DFT (PBE) gives Cu2SrB2O6 (I4/mcm) ((100) plane strained biaxially by +3%, remaining dimensions unchanged) (remark: not the ground state) a mean distance to the closest neighbouring atom of 1.613 Å, a smallest first-neighbour distance of copper of 1.954 Å and a longest Cu–neighbour distance in the first coordination sphere of 2.013 Å. DFT (PBEsol) gives RuTiSi (Pnma) a density of electronic states g(E) within roughly 0.4 eV on either side of the Fermi level of 0.615 states/eV per atom. DFT (PBE) predicts that Ni6ZrGe6 (P6/mmm) has a cell volume per atom of 13.6 Å³/atom. PET-OMat-S (machine-learned potential) gives ordered Zr0.5Ti0.5Si2 (F222) (uniaxial strain ε = -1.2% along [100]) a strain energy of 1.903 meV/atom and a uniaxial stress (+ tensile, − compressive) of -3.297 GPa. DFT (r2SCAN) gives rutile TiO2 (P42/mnm) (-0.75% biaxial strain in the (001) plane) a wavenumber of the lowest-lying optical phonon at the Brillouin zone centre (negative if imaginary) of 104.6 cm⁻¹. DFT (PBE) predicts that NiAs3 (Im-3) (lattice fixed to that of NiP3) has a density of electronic states g(E) within roughly 0.4 eV on either side of the Fermi level of 0.436 states/eV per atom. DFT (PBEsol) predicts that ZrSnPb2O6 (P4/mmm) (remark: doubtful) has a hole effective mass (harmonic mean over directions) of 0.507 m_e. DFT (PBE) gives Al2AgTi (R3m) an ab-plane ρ × λ of 13.75 10⁻¹⁶ Ω m² and a ρ0λ along c of 36.35 10⁻¹⁶ Ω m². DFT (PBEsol) predicts that Ni8PtCoFe2 (Amm2) (uniaxial strain ε = -3.6% along [001]) has a cell volume per atom of 10.8 Å³/atom. DFT (PBEsol) gives 2H-copper(I) gallium oxide a wavenumber of the lowest-lying optical phonon at the Brillouin zone centre (negative if imaginary) of 54.26 cm⁻¹, a mean clamped-ion dielectric constant of 5.931 and an isotropically averaged refractive index n(λ → ∞) of 2.435. DFT (PBE) predicts that Nb2Zr7 (P-6m2) (lattice fixed to that of Ti7Nb2) has a density of electronic states g(E) within roughly 0.2 eV on either side of the Fermi level of 1.068 states/eV per atom. DFT (PBE) predicts that Fe5B2Si (I4/mcm) has a magnetization M of 1.09 μB/atom. In the lab, it shows a net moment of 1.13 μB/atom (at 5 K, from the magnetisation in 5 T, on a polycrystal). PBE+U gives Zn5Mn2Sr2F18 (P-1) a cell volume per atom of 13.5 Å³/atom. optB88-vdW gives SnCu2Ag (F-43m) a ΔHf of 0.18 eV per atom. rigid-ion Morse (force field) gives GeSiO4 (P21) (-3% uniaxial strain along [100]) a uniaxial stress (+ tensile, − compressive) of -0.359 GPa. GFN1-xTB (tight binding) gives ordered Zr0.25Ti0.75S2 (C222) ((001) plane strained biaxially by -1.5%) a calculated lowest direct bandgap of 0.269 eV.